First-principles data

orthorhombic ordered LiBr0.5Cl0.5 (Imma) was studied in HSE06@PBE, where its computed max. energy gap near EF equals 6.500 eV and its computed highest occupied to lowest unoccupied eigenvalue gap equals 6.500 eV.
Within PBEsol+D3, a neutral Te interstitial in KLiTe (P4/nmm) (under +1.5% of biaxial strain in the (001) plane, 24-atom cell) is found to have a computed max. energy gap near EF of 1.548 eV and a computed highest occupied to lowest unoccupied eigenvalue gap of 1.548 eV.
A neutral Se vacancy (next to 3 W) in WMoSe4 (P-6m2) (24-atom cell) was studied in HSEsol, where its computed max. energy gap near EF equals 1.066 eV and its computed highest occupied to lowest unoccupied eigenvalue gap equals 1.066 eV. Experimentally, Mo0.5W0.5Se2 (monolayer, P63/mmc) has an optical gap of 1.63 eV (monolayer, 12 K, photoluminescence).
A neutral F interstitial (F_{i}) in rutile SnO2 (24-atom cell) was studied in GGA-PBE, where its computed max. energy gap near EF equals 0.538 eV and its computed highest occupied to lowest unoccupied eigenvalue gap equals 0.538 eV. Measurements on undoped SnO2 (P42/mnm) find a band gap of 3.6 eV (bulk).
Within r²SCAN, Ga substituting for Ge in GeSiS4 (I-4) (1 in 5) is found to have a computed max. energy gap near EF of 2.595 eV and a computed highest occupied to lowest unoccupied eigenvalue gap of 0.000 eV.
P substituting for Sb in Ga2AlAs2Sb (Pmn21) (1 in 4) was studied in PBE+D3(BJ), where its computed max. energy gap near EF equals 0.609 eV and its computed highest occupied to lowest unoccupied eigenvalue gap equals 0.609 eV.
Within HSE06, a neutral Se vacancy defect (Vac_{Se}) in trigonal InGa3SeS3 (P3m1) (32-atom cell) is found to have a computed max. energy gap near EF of 0.794 eV and a computed highest occupied to lowest unoccupied eigenvalue gap of 0.794 eV.
Li3Sb (P63/mmc) was studied in HSEsol, where its computed max. energy gap near EF equals 0.867 eV and its computed highest occupied to lowest unoccupied eigenvalue gap equals 0.867 eV. Experimentally, it has a band gap of 1.0 eV (hexagonal, n-type photocathode).
Al2SeS (P-6m2) was studied in HSE06, where its computed max. energy gap near EF equals 2.010 eV and its computed highest occupied to lowest unoccupied eigenvalue gap equals 2.010 eV.
orthorhombic CdMg3SeTe3 (Pmm2) was studied in r2SCAN0, where its computed max. energy gap near EF equals 3.661 eV and its computed highest occupied to lowest unoccupied eigenvalue gap equals 3.661 eV.
Te substituting for S in Sn2SeS3 (R-3m) (1 in 12) was studied in GGA-PBE, where its computed max. energy gap near EF equals 0.352 eV and its computed highest occupied to lowest unoccupied eigenvalue gap equals 0.352 eV.
Te substituting for Se (Te_{Se}) (site 1 of 3) in nevskite (BiSe) (1 in 18) was studied in B3LYP, where its computed max. energy gap near EF equals 0.500 eV and its computed highest occupied to lowest unoccupied eigenvalue gap equals 0.500 eV.